Task: estimate the PBE+D3(BJ) result for NaO4Zn (No. 10) (+1.5% uniaxial strain along [010]).
Answer: theoretical bandgap 0.0 eV

Task: estimate the r²SCAN result for Cs2Mn3PbF12 (R-3m).
Answer: net spin moment 0.7 μ_B/atom

Q: What does GGA-PBEsol give for MoReS8Ti2 (No. 156) (+6.75% shear strain between [11-20] and [1-100]) (remark: doubtful)?
A: The DOS within ~0.4 eV of EF is 0.342 states/eV per atom.

Q: What does PET-OMat-S+D3(BJ) (machine-learned potential) give for B3 AlAs (-0.75% biaxial strain in the (001) plane)?
A: The volume is 23 Å^3/atom.
When unstrained AlAs (F-43m) is measured, the volume is 22.67 Å³/atom (diffraction).

Q: What does r²SCAN give for CdLi2Pb (No. 225)?
A: The DOS within ~0.2 eV of EF is 0.320 states/eV per atom and the mean magnitude of the group velocity on the Fermi surface is 10.46 10⁵ m/s.

Q: What does optB88-vdW give for Mo4SSe7 (P3m1) (+1.6% biaxial strain in the (0001) plane, other dimensions held)?
A: The theoretical bandgap is 0.4 eV.

Task: estimate the HSE result for In3ScN4 (P3m1).
Answer: theoretical bandgap 1.4 eV

Q: What does PET-OMat-S (machine-learned potential) give for CeIr3 (R-3m)?
A: The heat of formation is -0.6 eV/atom.

Task: estimate the LDA result for AlB5N6 (No. 38).
Answer: heat of formation -1.3 eV/atom

Q: What does rev-vdW-DF2 give for Ge4SSe3 (Pm) (at 2 GPa)?
A: The lattice constant a is 4.234 Å, the b is 3.825 Å, the cell length c is 10.69 Å, the density ρ is 5.365 g/cm^3, the average nearest-neighbor distance is 2.531 Å and the shortest Ge–neighbor distance in the first coordination shell is 2.423 Å.

Task: estimate the GGA-PBE result for Al3As2InP2 (No. 6) (+0.8% biaxial strain in the (001) plane).
Answer: lattice constant a 7.059 Å, b 4.078 Å, cell length c 7.004 Å, density ρ 3.562 g/cm^3, average nearest-neighbor distance 2.455 Å and shortest Al–neighbor distance in the first coordination shell 2.426 Å

Q: What does GGA-PBEsol give for wurtzite AsIn?
A: The volume is 28 Å^3/atom.
As measured, AsIn (F-43m) has a volume of 27.79 Å³/atom (diffraction).